formula; symmetry; system; method; remark; atomic volume [A^3/atom]; experiment
PuS; Pm3̄m; -; GGA-PBEsol; -; 19.0; PuS (Fm-3m): volume = 21.21 Å³/atom (diffraction)
Cu3AuAg6; C2; -; GGA-PBEsol; -; 15.2; -
CuAl₂AsSe₂; I4̄m2; -; r2SCAN meta-GGA; -; 22.0; -
K₂HgSiTe₄; I4̄2m; ε_[001] = -0.75%, uniaxial; PET-MAD-S 1.6 (machine-learned potential); -; 33.2; -
VW₂Si₆; Immm; P = 16 GPa; r2SCAN meta-GGA; -; 12.3; -
Nb₅WCo₄; P4/mmm; ε_[001] = +0.75%, uniaxial; SOGGA; -; 14.3; -
KBaAs; P6̄2m; -; r2SCAN meta-GGA; -; 35.0; -
NiCu; P3m1; P = 4 GPa; DFT-LDA; -; 10.3; -
H₃Se₂; P1; -; PET-OMAD-S+D3(BJ) (machine-learned potential); -; 14.2; -
ordered PbS₀.₄Se₀.₂Te₀.₄; I4mm; (110)-plane biaxial strain: +2.4%; LAK; -; 34.9; -
CaPd₄O₈; R3̄m; (0001)-plane biaxial strain: -3%; BEEF-vdW; -; 14.3; -
O3-NaCoO2; R-3m; +1% uniaxial strain along [1-100]; WC; -; 9.4; -
YNi; P6₃/mmc; -; HSE06 hybrid DFT; -; 20.7; YNi (Pnma): volume = 20.34 Å³/atom (diffraction)
SNF₃; Pnma; -; SevenNet-0+D3(BJ) (machine-learned potential); -; 15.0; -
ordered GaP₀.₂₅As₀.₂₅Sb₀.₅; Amm2; P = 1 GPa; r2SCAN meta-GGA; -; 24.6; -
In₃N₂Sb; P31m; ε_[0001] = +2%, uniaxial; PET-OMAD-S (machine-learned potential); -; 20.8; -
UAu2Si2; P4/nmm; -; BEEF-vdW; not the ground state; 19.3; -
BaMoSe₃; Pm3̄m; -; rMS-RPBEl; -; 25.8; -
Cd₃SnSe₂Te₂; R3m; -; r2SCAN meta-GGA; -; 26.5; -
Co₂Al₃; I4/mmm; P = 1.5 GPa; DFT-LDA; -; 11.6; -
ordered SrHf₀.₅Zr₀.₅P₂; Cmmm; P2/m-type order, 62% pairs of dissimilar atoms; MACE-MPA-0 (machine-learned potential); -; 22.9; -
Zr₈C₄O; P4̄m2; (001)-plane biaxial strain: +1%; SevenNet-0 (machine-learned potential); -; 16.2; -
Ti₅Ni₄Pt; P4/mmm; -; r2SCAN+rVV10; -; 13.6; -
BaGdS₂; R3̄m; (0001)-plane biaxial strain: -2.4%; GGA-PBEsol; -; 24.8; -